HSE06 run on HgCuAgGeS4 (I-4, No. 82), -3% [100] uniaxial strain finished: calculated E_g^dir = 1.149 eV, strain-induced change in total energy = 2.547 meV per atom, uniaxial stress (tension positive) = -1.188 GPa
rMS-RPBEl run on FeO (I4/mmm), on the lattice of FeN finished: density of states within about 0.4 eV of the Fermi energy = 1.113 states/eV per atom, max. atomic spin moment m_s = 3.492 μB; vs lab value: FeO (Fm-3m): ordered moment 4.03 μB (for Fe, for the composition Fe₀.₉₉O, at 8 K, by neutron diffraction, on a powder)
PET-MAD-S 1.6 (machine-learned potential) run on Ga3CuAgNi3 (Pmm2, No. 25), (100)-plane biaxial strain: +0.75% finished: mean atomic volume = 13 A^3/atom
WC run on Al3CuAg (Imm2, No. 44), in the NiCuAl3 lattice finished: density of states within about 0.2 eV of the Fermi energy = 0.365 states/eV per atom
r2SCAN run on ZrCo6P4 (P-6m2) finished: mean atomic volume = 11 A^3/atom
DD-r2SCANH run on BaGa4O7 (Pmn21), +1% biaxial strain in the (001) plane, other dimensions held finished: calculated bandgap energy = 6.1 eV
HSE06+D3 run on ScSiS3 (R-3), on the lattice of ScSiSe3 finished: nearest-neighbor distance averaged over all atoms = 2.267 Å, mean first-shell distance ⟨R⟩ for the S site = 2.165 Å
PBEsol run on Cu6BaAs2 (P4/mmm, No. 123) finished: density of states within about 0.2 eV of the Fermi energy = 0.318 states/eV per atom
HSE06+D3(BJ) run on W2TaS4Te2 (P3m1) (remark: doubtful: it includes the strain energy of another functional's geometry) finished: E_f = -0.7 eV atom⁻¹
HSE06+D3(BJ) run on C28H16S2 (P21/c), at 3 GPa finished: calculated bandgap energy = 2.2 eV
Stillinger-Weber (force field) run on Zn3SeTe2 (Cc, No. 9) (remark: without LO-TO splitting) finished: highest optical phonon frequency at Γ = 312 cm⁻¹
PBEsol run on Fe5B2Ga (I4/mcm, No. 140), in the Fe5B2Si lattice finished: nearest-neighbor distance averaged over all atoms = 2.093 Å, average distance from the Ga site to its 10 nearest neighbors = 2.404 Å